Simulation summary

We ran PBE+D3(BJ) on niobium rhenium sulfide (NbReS₄) in P3̄m1, #164 and found that its cell volume per atom is 17.9 Å³ per atom.
In experiments on GeTe (Fm-3m), the volume is 27.16 Å³/atom (diffraction). When cubic GeTe is calculated with rSCAN, the cell volume per atom is 26.6 Å³ per atom.
We ran PET-OMAD-S (machine-learned potential) on tungsten molybdenum oxide (WMoO₆) in Cmcm, #63 (Cmcm order with 100% unlike pairs) and found that its cell volume per atom is 14.0 Å³ per atom.
We ran GFN1-xTB (tight binding) on In7P4As3 in Cm and found that its cell volume per atom is 27.2 Å³ per atom.
We ran WC on hafnium zirconium silicide (Hf₃Zr₅Si₈) in Pm, #6 and found that its cell volume per atom is 17.2 Å³ per atom.
Experiment gives CoSi2 (Fm-3m) at ambient pressure a volume of 12.87 Å³/atom (diffraction). When fluorite-type CoSi2 in Fm-3m (at 6 GPa) is calculated with RPBE, the cell volume per atom is 12.7 Å³ per atom.
When HgPbSSe in P4/mmm, #123 is calculated with PET-OMat-S (machine-learned potential), the cell volume per atom is 26.1 Å³ per atom.
We ran PBE+D3(BJ) on hafnium platinum selenide (HfPtSe₄) in P2/m, #10 (-1% biaxial strain in the (100) plane) and found that its cell volume per atom is 22.1 Å³ per atom.